- Tl2ClBr [P4/mmm]: PBEsol density 6.514 g cm⁻³, average distance from each atom to its closest neighbor 3.220 Å
- hcp ruthenium [P63/mmc], +2% isotropic strain within the (0001) plane: PBE cell volume per atom 14.2 Å^3/atom; vs experiment: unstrained Ru (P63/mmc): volume 13.57 Å³/atom (diffraction)
- manganese nickel nitride (Mn3NiN) [Pm-3m]: LDA cell length a 3.627 Å, density 8.268 g cm⁻³, average distance from each atom to its closest neighbor 1.964 Å
- Ga2AlN3 [Cc], -3% biaxial strain in the (001) plane: PBE0@PBE calculated smallest valence-to-conduction band gap at the same k-point 4.484 eV; vs experiment: Ga2AlN3 (alloy, P63mc): band gap 4.09 eV (film, photoluminescence peak)
- ScBiAl2O6 [P4/mmm]: LDA second-order elastic constant C33 392.3 GPa, second-order elastic constant C44 133.2 GPa
- sodium tetrathiostannate (Na4SnS4) [P-421c], +1% strain applied along the [110] axis: r2SCAN m_e* 0.36 m_0
- InSbSe3, sheet, lattice parameters set to BiSbSe3 values: HSE06@PBE calculated smallest valence-to-conduction band gap at the same k-point 1.609 eV
- scandium tantalate (ScTaO4) [P21], +3% isotropic strain within the (100) plane: LDA cell volume per atom 10.9 Å^3/atom
- IrCoNi2Si4 [Pm], -3% isotropic strain within the (001) plane: r2SCAN calculated band-gap energy 0.00 eV
- HfZr5Ti4Si6 [Amm2], (001) biaxial strain, ε_∥ = +3%, ε_⊥ = 0: revPBE calculated band-gap energy 0.00 eV
- LiBaFeF6 [P-31c]: PBE+U cell volume per atom 15.3 Å^3/atom
- Bi2Te3 [R-3m]: r2SCAN+D3(BJ) directionally averaged hole effective mass (harmonic mean) 0.065 m_0; vs experiment: hole mass 0.2 m_e (300 K)
- SrCaHfZrO6 [F-43m], at 6 GPa: PBEsol m_e* 0.48 m_0
- IrCoCuAl [F-43m]: r2SCAN magnetization M 0.37 μ_B/atom
- TiHfCN [P4/mmm], (001) biaxial strain, ε_∥ = +2.25%, ε_⊥ = 0: MACE-MPA-0 (machine-learned potential) strain energy per atom 23.01 meV per atom, average in-plane stress (tensile positive) 14.03 GPa
- MnFeNi6 [Fm-3m], -2.25% isotropic strain within the (001) plane: PBE electronic DOS in a window of about ±0.2 eV centered on the Fermi energy 0.769 states/eV per atom, near-E_F spin polarization -30.74 %, maximum atom-resolved spin moment 3.035 μ_B